| compound | space group | system | theory | result | experiment |
|---|---|---|---|---|---|
| Cu | Fm-3m | - | PBE | length of lattice vector a 3.632 Å; mass per unit volume 8.810 g/cc; mean nearest-neighbour distance 2.568 Å; minimum first-shell distance around Cu 2.568 Å; longest Cu–X distance (X = first-shell neighbor) 2.568 Å | a = 3.61 Å (fcc, 298 K), density = 8.9 g/cm³ (fcc) |
| ZrTa7C8 | No. 10 | at 7.5 GPa | r²SCAN | length of lattice vector a 5.463 Å; lattice constant b 3.156 Å; lattice constant c 10.46 Å; mass per unit volume 13.59 g/cc; mean nearest-neighbour distance 2.218 Å; minimum first-shell distance around Ta 2.200 Å | - |
| NaLaHf2O6 | No. 38 | started as Amm2 | PBE | length of lattice vector a 8.278 Å; lattice constant b 5.768 Å; lattice constant c 5.835 Å; mass per unit volume 7.330 g/cc; mean nearest-neighbour distance 2.141 Å; shortest distance between hafnium and a neighbouring atom 2.033 Å | - |
| ScCu2InO4 | P-3m1 | -3% biaxial strain in the (0001) plane | r²SCAN | length of lattice vector a 3.168 Å; lattice constant c 11.70 Å; mass per unit volume 5.727 g/cc; mean nearest-neighbour distance 1.908 Å; minimum first-shell distance around Cu 1.829 Å; longest Cu–X distance (X = first-shell neighbor) 1.843 Å | - |
| PbSb2O6-type strontium metaantimonate | - | +3% biaxial strain in the (0001) plane | PBE | length of lattice vector a 5.514 Å; lattice constant c 5.316 Å; mass per unit volume 5.067 g/cc; mean nearest-neighbour distance 2.110 Å; minimum first-shell distance around Sr 2.610 Å; longest Sr–X distance (X = first-shell neighbor) 2.610 Å | unstrained SrSb2O6 (P-31m): a = 5.272, c = 5.366 Å |
| CrFePtNi | No. 25 | +1.5% biaxial strain in the (100) plane | r²SCAN | length of lattice vector a 2.683 Å; lattice constant b 3.672 Å; lattice constant c 5.342 Å; mass per unit volume 11.41 g/cc; mean nearest-neighbour distance 2.547 Å; minimum first-shell distance around Fe 2.482 Å | - |
| SnSi4C5 | No. 82 | - | PBEsol | length of lattice vector a 7.081 Å; lattice constant c 4.495 Å; mass per unit volume 4.290 g/cc; mean nearest-neighbour distance 1.913 Å; minimum first-shell distance around Si 1.884 Å; longest Si–X distance (X = first-shell neighbor) 1.919 Å | - |
| RuNi3Ge2Si2 | No. 6 | - | PBEsol | length of lattice vector a 5.486 Å; lattice constant b 3.103 Å; lattice constant c 6.041 Å; mass per unit volume 7.727 g/cc; mean nearest-neighbour distance 2.332 Å; conventional unit cell angle β 90.08 deg | - |